Calculated properties

MoN (space group Pnma), -2.4% uniaxial strain along [001] by r²SCAN -> computed E<sub>g</sub> 0.00 eV; vs experiment: unstrained MoN (P63mc): band gap 0 eV (a metal, no gap)
Hg<sub>3</sub>Ru<sub>2</sub>Y (space group P6/mmm), constrained to the YRu<sub>2</sub>Zn<sub>3</sub> lattice by PBEsol+DMFT -> computed E<sub>g</sub> 0.00 eV
Ni<sub>4</sub>PdCo<sub>2</sub>Mn (space group P-4m2) by r²SCAN (remark: doubtful: the cell isn't fully relaxed) -> computed E<sub>g</sub> 0.00 eV
γ-MnS (space group P63mc) by GGA-PBEsol (remark: not the ground state) -> computed E<sub>g</sub> 0.00 eV
CuWBa<sub>2</sub>O<sub>6</sub> (space group I4/mmm), +2% biaxial strain in (001), no Poisson relaxation by HSE -> computed E<sub>g</sub> 2.72 eV
chalcopyrite CuGaS2 (space group I-42d) by SCAN0 -> computed E<sub>g</sub> 3.08 eV; vs experiment: band gap 2.38 eV (chalcopyrite, 298 K)
C<sub>5</sub>H<sub>5</sub>NTe<sub>3</sub> (space group P-1), (001) in-plane biaxial strain of +2.4% by HSE06+D3(BJ) -> computed E<sub>g</sub> 0.79 eV
MnTiO<sub>4</sub> (space group P2<sub>1</sub>/c), (001) in-plane biaxial strain of -1% by HSE -> computed E<sub>g</sub> 2.15 eV
Ti<sub>4</sub>GeC<sub>2</sub>P (space group P-6m2) by GGA-PBEsol -> computed E<sub>g</sub> 0.00 eV
silver iron oxide (space group P6<sub>3</sub>/mmc), two-up, two-down spin sequence by r2SCAN-L -> computed E<sub>g</sub> 0.00 eV; vs experiment: AgFeO2 (3-layer polytype, R-3m): optical gap 1.82 eV (powder, diffuse reflectance)
In<sub>4</sub>Al<sub>2</sub>Sr<sub>3</sub> (space group C2/m) by HSE -> computed E<sub>g</sub> 0.00 eV
sodium gallium telluride (NaGaTe₂) (space group Cccm) by HSEsol -> computed E<sub>g</sub> 1.05 eV
Li<sub>4</sub>OBr<sub>2</sub> (space group I4/mmm), (110) in-plane biaxial strain of +1% by HSE -> computed E<sub>g</sub> 5.97 eV
Cd<sub>2</sub>Pb<sub>4</sub>Se<sub>3</sub>Te<sub>3</sub> (space group Cm), at 3 GPa by HSE -> computed E<sub>g</sub> 0.68 eV
AlAgZr (space group P-62m) by OFR2 -> computed E<sub>g</sub> 0.00 eV
Au<sub>5</sub>Mo (space group P2/m), (001) in-plane biaxial strain of +1.6% by HISS -> computed E<sub>g</sub> 0.00 eV